r2SCAN gives orthorhombic LiIrO3 (Pmma) (spin polarisation off) a formation energy per atom of -1.2 eV per atom. r2SCAN+U predicts that monoclinic Sr4Cu2O7 (C2/m) has an average volume per atom of 14 Å³ per atom. r2SCAN+U, scaled to measurement gives orthorhombic ZnHfN2 (Pna2_1) (remark: relaxed in a mixed state, so perhaps too high) a Mn²⁺ emission energy (r2SCAN+U) of 2.28 eV. r2SCAN gives the tetragonal Ru2VIn(001) surface (P4/mmm) an E_vac − EF of 4.2 eV. r2SCAN+U gives monoclinic Li2CrO3 (C2/c) a net magnetic moment μ of 0.0 Bohr magnetons per atom. In experiments on Al0.75Ga0.25N (alloy, wurtzite, P63mc), the band gap is 5.25 eV (film, 300 K, deep-UV photoluminescence). HSE06 gives monoclinic GaAl3N4 (Cm) a theoretical energy gap of 4.9 eV. When Pd7Se2 (P21/c) is measured, the volume is 15.45 Å³/atom (diffraction). PBEsol predicts that monoclinic Pd7Se2 (P2_1/c) has an average volume per atom of 15 Å³ per atom. r2SCAN gives orthorhombic Y2Rh2Al (Immm) a minimum site-exchange energy of two unlike atoms of 1.85 eV. Experimentally, CsCdBr3 (P63mc) has a volume of 34.87 Å³/atom (293 K, diffraction). r2SCAN+rVV10 predicts that CsCdBr3 (P63/mmc) has an average volume per atom of 34 Å³ per atom. r2SCAN gives the orthorhombic Hf3Zn4Ga4(011) surface (Immm) an E_surf of 1.3 J m⁻². the study of adsorption in BEEF-vdW (on RPBE's structures) gives the (131) surface of ScWB3 (Cmcm) a BEEF-vdW ensemble uncertainty in the O adsorption energy of 0.26 eV. r2SCAN+rVV10, against HSE06's band edges predicts that a Co_i center in monoclinic Pb2Ti3O8 (C2/m) has a deepest defect transition level, from the nearer of the VBM and CBM of 1.18 eV. r2SCAN gives monoclinic FeNi5 (C2/m) an average vacancy-set energy of 1.60 eV. r2SCAN+rVV10 gives the hexagonal BaZnOTe(10-10) surface (P6_3mc) a VBM depth below vacuum of 4.6 eV. r2SCAN gives the (310) surface of Hf2AlSi2 (P4/mbm) an E_vac − EF of 3.9 eV. r2SCAN gives the (001) surface of Mn3Pd7 (Cmmm) an E_surf of 1.7 J m⁻².